r2SCAN+D3(BJ)-ATM predicts that trigonal Li13Sn5 (P-3m1) (at 9 GPa) has a volume of 14.5 Å³/atom. When Li13Sn5 (P-3m1) at ambient pressure is measured, the volume is 18.20 Å³/atom (diffraction).

EAM (force field) gives cubic PtAu (Pm-3m) a volume of 17.1 Å³/atom.

DFT (PBEsol) predicts that tetragonal PbSrTi2O6 (P4mm) (-1.5% uniaxial strain along [110]) has an electron effective mass m* of 0.63 m0.

MACE-MPA-0 (machine-learned potential) predicts that La2MnAlO6 (P4/mmm) (remark: without LO-TO splitting) has a highest optical phonon frequency at Γ of 581 cm-1.

DFT (PBE) gives orthorhombic NaAgH2O2 (Pma2) (+2.4% biaxial strain in the (010) plane) a calculated band gap of 1.40 eV.

DFT-LDA gives tetragonal Ti2Sb (I4/mmm) a mean density of states in a window of roughly ±0.2 eV centred on E_F of 0.965 states/eV per atom.

r2SCAN+rVV10 gives monoclinic YSc2In2N5 (Cm) (+2% biaxial strain in the (001) plane, other dimensions held) an electron effective mass m* of 0.49 m0.

GFN1-xTB (tight binding) predicts that In6SbAs5 (P3m1) (-1% uniaxial strain along [0001]) has a volume of 29.1 Å³/atom.

r2SCAN meta-GGA predicts that orthorhombic TiHf2O6 (C222) has a heat of formation of -3.33 eV atom⁻¹.

DFT (PBEsol) gives Re2NiSn (Ama2) (remark: doubtful: it includes the strain energy of another functional's geometry) a heat of formation of 0.26 eV atom⁻¹.

GFN1-xTB (tight binding) predicts that monoclinic Ga3AlN4 (Pm) has a volume of 12.8 Å³/atom.

rev-vdW-DF2 predicts that monoclinic Sn4SSe3 (Pm) has an electron effective mass m* of 0.17 m0.

DFT (PBE) predicts that orthorhombic WTi3Si4 (Pmm2) has a lattice constant a of 2.993 Å, a b of 8.171 Å, a c of 4.878 Å, a ρ_calc of 6.122 g/cm3 and a mean nearest-neighbour distance of 2.629 Å.

MACE-MPA-0 (machine-learned potential) gives rhombohedral ScIn2GaO6 (R3) (-1.2% biaxial strain in the (0001) plane) a strain energy of 3.465 meV/atom and a mean in-plane normal stress in the tension-positive convention of -3.881 GPa.

GFN1-xTB (tight binding) gives trigonal TiGe3C4 (P3m1) an elastic tensor component C13 of 86.48 GPa, an elastic tensor component C33 of 275.6 GPa and an elastic tensor component C44 of 57.88 GPa.

DFT-LDA gives rhombohedral Ag2TaNbO6 (R3) a m_h* (harmonic average over directions) of 1.656 m0.

SevenNet-0 (machine-learned potential) gives cubic MgGa2N2F2 (F-43m) a heat of formation of -1.17 eV atom⁻¹.

DFT (PBE) gives orthorhombic W2TeO9 (Cmmm) a ρ_calc of 6.329 g/cm3, a mean nearest-neighbour distance of 1.912 Å, a lattice constant a of 5.407 Å, a b of 16.21 Å, a c of 3.826 Å and a ⟨d_NN⟩ (Te site, 6-fold coordination) of 1.912 Å.

DFT (PBE) predicts that SnSi7C8 (Pm) has a calculated band gap of 1.54 eV.

PET-OMAD-S (machine-learned potential) gives luzonite Ga3AlAs4 (+2.4% biaxial strain in the (001) plane, other dimensions held) a strain energy of 11.21 meV/atom and a mean in-plane normal stress in the tension-positive convention of 3.116 GPa.

DFT (PBEsol) predicts that orthorhombic RbCaI3 (Pnma) has a heat of formation of -1.78 eV atom⁻¹.

r2SCAN meta-GGA gives a sheet of MoO3 (+2% biaxial strain in its plane) a mean nearest-neighbour distance of 1.762 Å, a vertical distance between the top and bottom atoms of 6.156 Å, a shortest O nearest-neighbour distance of 1.670 Å and a longest O–neighbour distance in the first coordination sphere of 1.964 Å.

DFT (PBE) gives BaSn5 (P6/mmm) a mean density of states in a window of roughly ±0.2 eV centred on E_F of 0.522 states/eV per atom.

DFT-LDA predicts that orthorhombic ZrH4 (Cmcm) has a calculated direct band gap of 1.212 eV.